DFT results

| formula | symmetry | method | result | experiment |
|---|---|---|---|---|
| orthorhombic CuRbS4Sm2 | Cmcm | r²SCAN | V/N 25 Å3/atom | volume 24.17 Å³/atom (diffraction) |
| orthorhombic Ca3P4 | Fdd2 | r²SCAN | per-axis rms displacement of Ca atoms from equilibrium at 0 K 0.052 Å; per-axis rms displacement of P atoms from equilibrium at 0 K 0.053 Å | - |
| MnZrO3 | R3c | r2SCAN+U | average frequency weighted by the Mn partial VDOS 186 cm-1; average frequency weighted by the Zr partial VDOS 220 cm-1; average frequency weighted by the O partial VDOS 404 cm-1 | - |
| tetragonal Al2Ga2La | I4/mmm | r²SCAN | relative increase in electrical resistivity with temperature at 300 K 0.36 % per K; volume resistivity at 77 K 3.4 μΩ cm; 8 nm wire resistivity at 300 K along the best of three axes 28 μΩ cm; current-weighted electron mean free path at 300 K 6.7 nm; Drude relaxation time at 300 K 8.5 fs; electronic thermal conductivity κe at 300 K estimated using the Wiedemann-Franz law 35 W/mK | - |